First-principles data

U2Fe3K2O10 (P1, No. 1) | r²SCAN+U (remark: the magnetic order is undecided) | site magnetic moment (max.): 3.70 μ_B | saturation magnetic polarisation Js: 0.00 T | ferromagnetic stabilization energy relative to the lowest competing magnetic order: -59 meV per magnetic atom
BaCa2As2 (P-3m1) | r²SCAN | atomic volume: 32.9 Å^3/atom
CsNi2Se3 (R-3m) | r²SCAN+rVV10 | ΔEf: -0.67 eV/atom
IrLa2O6 (P2_1/c, No. 14) | r²SCAN (remark: the magnetic order is undecided) | site magnetic moment (max.): 0.92 μ_B | saturation magnetic polarisation Js: 0.24 T | spin polarization ratio at the Fermi energy (absolute value): 75 % | ferromagnetic stabilization energy relative to the lowest competing magnetic order: 2 meV per magnetic atom
BiY3Te6 (Pm, No. 6) | GGA-PBE | net magnetic moment μ: 0.00 μB/atom
AlCsTe2 (C2/c, No. 15) | GGA-PBE | net magnetic moment μ: 0.00 μB/atom
SrAg2(CN)4 (I4/mmm) | r²SCAN | crystal density: 3.37 g/cm3 | energy above the convex hull of competing phases: 353 meV atom⁻¹ | E_coh: 5.20 eV/atom
AuCdNaO2 (C2/m, No. 12) | HSE | calculated direct gap Eg^dir: 2.03 eV
Mg2Hf5S8 (P2/m) | r²SCAN | atomic volume: 18.2 Å^3/atom
LiRaBi (P63/mmc) | r²SCAN+rVV10 | ΔEf: -0.95 eV/atom
BiPO4 (P3121) | GGA-PBE | atomic volume: 13.6 Å^3/atom [measured: volume 15.08 Å³/atom (diffraction)]
double perovskite CoCa2TeO6 | r²SCAN+U | site magnetic moment (max.): 2.62 μ_B | saturation magnetic polarisation Js: 0.00 T [measured: ordered moment 2.37 μB (for Co, at 2.2 K, by neutron diffraction, on a powder)]
MoF5 (C2/m) | r²SCAN+U | net magnetic moment μ: 0.00 μB/atom
Mn2KSb2 (I4/mmm, No. 139) | r²SCAN | net magnetic moment μ: 0.00 μB/atom
AlFe3Ti2 (P6_3/mmc, No. 194) | r²SCAN | atomic volume: 13.5 Å^3/atom
cementite-type Cr3C | r²SCAN | ΔEf: 0.11 eV/atom
ScCuBaTe3 (Cmcm, No. 63) | GGA-PBE | atomic volume: 29.7 Å^3/atom
Cs2S2 (Immm, No. 71) | r²SCAN+rVV10 | atomic volume: 41.5 Å^3/atom [measured: volume 43.97 Å³/atom (diffraction)]
LaAgO3 (Pbcm, No. 57) | GGA-PBE | calculated direct gap Eg^dir: 1.23 eV
HfCdO3 (R-3, No. 148) | HSE | net magnetic moment μ: 0.00 μB/atom
AlZr2Si (Amm2, No. 38) | r²SCAN | net magnetic moment μ: 0.00 μB/atom
Cs2NiO2 (I4/mmm) | r²SCAN+rVV10 | ΔEf: -1.34 eV/atom
Fe2Sr4O7 (C2/m, No. 12) | r²SCAN+U | crystal density: 5.12 g/cm3 | energy above the convex hull of competing phases: 26 meV atom⁻¹
AlTiHf (P6_3/mmc, No. 194) | linear response in PBEsol | electron-phonon interaction constant λ: 0.45
SnCoLa2O6 (P2_1/c, No. 14) | GGA-PBE | ΔEf: -2.34 eV/atom
Cr2ZnTeSe3 (R-3m, No. 166) | r²SCAN | site magnetic moment (max.): 3.02 μ_B | saturation magnetic polarisation Js: 0.45 T | ferromagnetic stabilization energy relative to the lowest competing magnetic order: 12 meV per magnetic atom
NiRb2S2 (Immm, No. 71) | r²SCAN | ΔEf: -0.99 eV/atom
Na3ScThO5 (Cm) | r²SCAN | atomic volume: 13.4 Å^3/atom
Mn2FeSe4 (Fd-3m) | r²SCAN | atomic volume: 21.2 Å^3/atom
VMn3O6 (P1, No. 1) | r²SCAN+U | crystal density: 4.85 g/cm3
UCoO4 (Imma, No. 74) | r²SCAN+U | crystal density: 8.12 g/cm3 | energy above the convex hull of competing phases: -22 meV atom⁻¹
Ti2OS (P6_3/mmc, No. 194) | GGA-PBE | ΔEf: -1.84 eV/atom